DFT results

## quaternary Heusler MnCoNiSn
PET-OMat-S (machine-learned potential) results
volume: 13.7 Å3/atom

## AlGaV2O8 in C2/m
HSE06+BSE results
binding energy of the lowest Q = 0 exciton: 1.144 eV
energy of the lowest optically active exciton: 3.741 eV
RI at 589 nm (incl. excitons): 2.146

## In3Ga2As2Sb3 in R3m
DFT-HSE06 results
remark: doubtful: it includes the strain energy of another functional's geometry
E$_{form}$: -0.28 eV/atom

## tetragonal BeCdGe$_2$As$_4$ in I$\bar{4}$2m, in the unit cell of BeZnGe$_2$As$_4$
DFT-PBEsol results
calculated band gap: 0.00 eV

## tetragonal ZnAl$_2$SnN$_4$ in I$\bar{4}$
DFT-PBEsol results
bulk modulus K: 175 GPa

## trigonal ordered NaSe$_{0.75}$S$_{0.25}$ in P3m1
PET-OMat-S (machine-learned potential) results
E$_{form}$: -0.84 eV/atom

## tetragonal ordered AlP$_{0.8}$As$_{0.2}$ in I$\bar{4}$m2, P = 1 GPa
DFT-PBEsol results
volume: 20.7 Å3/atom

## monoclinic Zr$_2$P$_2$O in C2/m, -1% biaxial strain parallel to (100)
DFT-PBEsol results
frequency of the lowest Γ-point optical mode (negative values denote imaginary frequencies): 106.7 cm-1

## In2GeTe in I-42d, +1.6% biaxial strain in the (001) plane
DFT-r2SCAN results
remark: doubtful: the gap is so narrow that the bands may be crossed or inverted
calculated band gap: 0.08 eV

## orthorhombic LaCuTe$_2$ in Pmma
DFT-PBEsol results
frequency of the lowest Γ-point optical mode (negative values denote imaginary frequencies): -38.48 cm-1

## ZnSnS3 in R-3
DFT (LDA) results
E$_{form}$: -0.56 eV/atom

## LaAgO in P4/nmm
DFT-HSE06 results
volume: 21.7 Å3/atom

## tetragonal BeCu$_2$SnTe$_4$ in I$\bar{4}$2m
DFT (LDA) results
remark: doubtful: it includes the strain energy of another functional's geometry
E$_{form}$: -0.14 eV/atom

## tetragonal Na$_2$ZnSiSe$_4$ in I$\bar{4}$2m
r2SCAN+D3(BJ) results
E$_{form}$: -0.95 eV/atom

## Ge5Si3 in Cm, +2% biaxial strain in the (010) plane, other dimensions held
Tersoff (force field) results
frequency of the lowest Γ-point optical mode (negative values denote imaginary frequencies): 120.0 cm-1

## rhombohedral Pb$_3$Zn$_2$Se$_2$Te$_3$ in R3m
PET-OMat-S (machine-learned potential) results
E$_{form}$: -0.37 eV/atom

## cubic LiRh$_2$Ga in Fm$\bar{3}$m, in the unit cell of LiRh$_2$Al
DFT-HSE06 results
density of states within about 0.2 eV of the Fermi energy: 0.370 states/eV per atom
average Fermi velocity: 9.228 10⁵ m/s

## tetragonal ZnLaSn in P4/nmm
MACE-MPA-0 (machine-learned potential) results
bulk modulus K: 55 GPa

## rhombohedral Zr$_2$InN in R3m
DFT-PBEsol results
E$_{form}$: -1.20 eV/atom

## orthorhombic ordered Zr$_{0.5}$Ti$_{0.5}$N in Pmmn
DFT (LDA) results
density of states within about 0.2 eV of the Fermi energy: 0.363 states/eV per atom

## orthorhombic In$_3$Ga$_2$P$_4$As in Imm2, -1.5% biaxial strain parallel to (001), zero out-of-plane strain
DFT-r2SCAN results
calculated direct band gap: 1.124 eV

## cubic Hf$_8$CN in Fm$\bar{3}$m
DFT-PBEsol results
E$_{form}$: -0.52 eV/atom

## tetragonal CuGaI$_4$ in I$\bar{4}$
DFT-HSE06 results
lattice constant a: 6.539 angstrom
cell length c: 11.33 angstrom
ρ: 4.395 g/cm^3
average nearest-neighbor distance: 2.587 angstrom
minimum first-shell coordination distance d$_{min}$ of Ga: 2.576 angstrom
longest Ga–X distance (X = first-shell neighbor): 2.576 angstrom
experiment: a = 6.123, c = 11.497 Å (diffraction)

## Ca2In4SO7 in R3m
SevenNet-0+D3(BJ) (machine-learned potential) results
S-wave velocity of the polycrystalline material: 2.030 km s⁻¹
elastic Debye temperature θ$_D$: 275.8 K

## rhombohedral Sn$_2$SiGeSe$_6$ in R3
DFT-HSE06 results
remark: doubtful: it includes the strain energy of another functional's geometry
energy of mixing ΔE$_{mix}$ (reference states: SnGeSe$_3$ and SnSiSe$_3$, both in space group R$\bar{3}$): 15.79 meV per atom

## monoclinic PbSnSTe in P2$_1$/m
r2SCAN+rVV10+SOC results
remark: doubtful: the gap is so narrow that the bands may be inverted
harmonic mean of the directional hole effective masses: 0.077 m₀

## orthorhombic Co$_4$Ni in Immm, +1.2% biaxial strain parallel to (100)
DFT-r2SCAN results
volume: 10.9 Å3/atom

## monoclinic Sr$_2$Ni$_2$Ru$_2$Si$_3$Ge in C2
rSCAN results
remark: doubtful: it includes the strain energy of another functional's geometry
energy of mixing ΔE$_{mix}$ (reference states: SrNiRuGe$_2$ and SrNiRuSi$_2$, both in space group I$\bar{4}$m2): -1.938 meV per atom

## monoclinic Sr$_4$YSc$_7$O$_{16}$ in Pm, P = 8 GPa
DFT-r2SCAN results
remark: without LO-TO splitting
top zone-centre optical mode: 687 cm-1

## trigonal GaB$_2$NAs$_2$ in P3m1
DFT-HSE06 results
calculated direct band gap: 0.866 eV

## monoclinic Ca$_2$CdZnSe$_2$S$_2$ in C2
vdW-DF results
E$_{form}$: -1.40 eV/atom

## monoclinic Na$_2$Li$_2$TiO$_4$ in C2/m
MACE-MPA-0 (machine-learned potential) results
frequency of the lowest Γ-point optical mode (negative values denote imaginary frequencies): -192.3 cm-1